Calculated properties

compound & symmetry & system & functional & remark & result & measured \\
\hline
SnGe7Se8 & Cm & Cl-on-Se substitution (site 6 of 6), 1-in-16 replacement & r2SCAN+rVV10 & - & ΔE_sub 0.28 eV & - \\
CaGa2 (10-10) & P63/mmc & 15.7 Å thick & PBE & - & surface energy per unit area 1.20 J/m^2 & - \\
FeCu3 & P4/mmm & - & PBE & - & longitudinal wave velocity of the polycrystalline aggregate 5.016 km/s; S-wave velocity of the polycrystalline material 2.515 km/s; elastic Debye temperature θ_D 367.3 K & - \\
KCuBi2O6 & R32 & - & PBEsol & - & highest spin magnetic moment among all atomic sites 0.000 μ_B & - \\
SrMgSe2 & P4/mmm & (110) surface, 5.9 Å film & PBEsol & - & IP 4.77 eV & - \\
Bi2Te2Se & R-3m & - & LDA & doubtful: the gap is so narrow that the bands may be crossed or inverted & computed minimum direct energy gap 0.033 eV & band gap 0.3 eV (n-type) \\
KRbLa2Sn4O12 & I4/mmm & - & PBE & - & crystal density 6.350 g/cm^3; average nearest-neighbor distance 2.215 Å; length of lattice vector a 5.813 Å; cell length c 16.55 Å; mean separation ⟨d⟩ between rubidium and its 12 closest neighbors 3.059 Å; mean separation ⟨d⟩ between potassium and its 12 closest neighbors 3.052 Å & - \\
brownmillerite Ba2In2O5 & - & neutral In vacancy (4-fold site), simulation box of 36 atoms & LDA & doubtful: the moment doesn't fit the electron count, so bands are partly filled on this k-mesh & computed largest energy gap near the Fermi level 1.599 eV; computed energy separation between the highest filled and lowest empty states 0.000 eV & Ba2In2O5 (Ima2): optical gap 2.94 eV (at an unstated temperature, by diffuse reflectance spectroscopy, on a polycrystal) \\
CaCdF4 (1 0 0) & C2/m & 6.2 Å thick & PBEsol+D3 & - & CBM depth below vacuum 3.34 eV & - \\
PdNiGe2 & - & (100) film, about 9 Å thick (on the ordered crystal's own axes), with Co for the outermost Ni & PBE & - & electronic DOS in a window of about ±0.2 eV centered on the Fermi energy 0.618 states/eV per atom & - \\
In2TeP & R-3m & Cl-on-P substitution, 1-in-7 replacement & r2SCAN & - & length of lattice vector a 4.151 Å; cell length c 20.53 Å; average of the 6 shortest interatomic distances from the doping site 3.059 Å; atomic volume change ΔΩ/Ω_0 2.428 % & - \\
Ga3Al2PSb2As2 & Cm & - & PBEsol & - & volume 24.8 Å3/atom & - \\
Hf2ZrNb2S10 & Cm & isolated sheet, 2-layer stack & PBE+D3(BJ) & - & work function 5.70 eV & - \\
Ga2PAs (1 1 0) & Pmc21 & 6.9 Å thick & HSE06@PBE & - & IP 5.55 eV & - \\
ScInAl2O6 & R3 & - & HSE06 & doubtful: it includes the strain energy of another functional's geometry & mixing enthalpy with respect to R32 InAlO3 and R32 ScAlO3 -1.399 meV per atom & - \\
tetragonal SrTiO3 (1 0 0) & I4/mcm & 11.0 Å thick & HSE06 & - & computed minimum direct energy gap 4.100 eV & bulk SrTiO3 (I4/mcm): band gap 3.2 eV (single crystal, 4.2 K, spectroscopic ellipsometry) \\
Al2CS & R3m & - & LDA & - & computed largest energy gap near the Fermi level 0.817 eV; computed energy separation between the highest filled and lowest empty states 0.817 eV & - \\
Cd3ZnSe4 & P-43m & - & PBE & - & ΔH_f -0.63 eV/atom & - \\
Si7Ge & P-43m & - & LDA & doubtful: it includes the strain energy of another functional's geometry & ΔE_mix vs. Fd-3m Ge and Fd-3m Si 4.565 meV per atom & - \\
Mn2SiGe (1 0 0) & P21 & 9.2 Å thick & r2SCAN & doubtful: it includes the strain energy of another functional's geometry & surface energy per unit area 1.35 J/m^2 & - \\
YGaAl2O6 & R32 & - & PBEsol & - & crystal density 5.287 g/cm^3; average nearest-neighbor distance 1.897 Å; length of lattice vector a 5.112 Å; cell length c 12.85 Å; mean separation ⟨d⟩ between yttrium and its 3 closest neighbors 2.132 Å; mean separation ⟨d⟩ between gallium and its 3 closest neighbors 1.903 Å & - \\
PbBrI & P3m1 & isolated sheet, 1L & PBEsol & doubtful & CBM depth below vacuum 3.64 eV & - \\
fcc Ni (1 1 1) & - & 12.2 Å thick & RPBE & doubtful: it includes the strain energy of another functional's geometry & surface energy per unit area 1.70 J/m^2 & Ni (Fm-3m): mean surface energy 2.28 J/m² (solid-vapor surface) \\
Al4PAs3 & Pmm2 & - & HSE06@PBE & - & computed largest energy gap near the Fermi level 1.969 eV; computed energy separation between the highest filled and lowest empty states 1.969 eV & - \\
beta-Ge3N4 (0001) & - & 7.7 Å thick & PBEsol & - & CBM depth below vacuum 5.14 eV & - \\
LaPd2In & P63/mmc & Sr-on-La substitution, 1-in-8 replacement & PBE & - & electronic DOS in a window of about ±0.4 eV centered on the Fermi energy 0.516 states/eV per atom & - \\
GaAl2AsSb2 (11-20) & P3m1 & 4.3 Å thick & revPBE & - & CBM depth below vacuum 3.48 eV & - \\
LiPdGa2 & Fm-3m & Au substituting for Pd, 1 in 8 & r2SCAN & doubtful: the k-mesh, or the interpolation on it, may be too coarse & electronic DOS in a window of about ±0.4 eV centered on the Fermi energy 0.218 states/eV per atom & - \\
Zr3Ru3VSi2 (10-10) & P-62m & 11.5 Å thick & r2SCAN & - & work function 3.44 eV & - \\
CuAl2 (0 1 0) & Cmmm & 5.8 Å thick & revPBE+D3(BJ) & doubtful: it includes the strain energy of another functional's geometry & surface energy per unit area 1.95 J/m^2 & - \\
CuAu-I ordered InGaAs2 & - & - & PBE+D3 & - & computed energy separation between the highest filled and lowest empty states 0.000 eV & - \\
Hf3ZrNbC3N2 & Imm2 & - & PBEsol & - & electronic DOS in a window of about ±0.4 eV centered on the Fermi energy 0.267 states/eV per atom; mixing enthalpy with respect to Imm2 Hf4NbC3N2 and Imm2 Zr4NbC3N2 3.021 meV per atom & - \\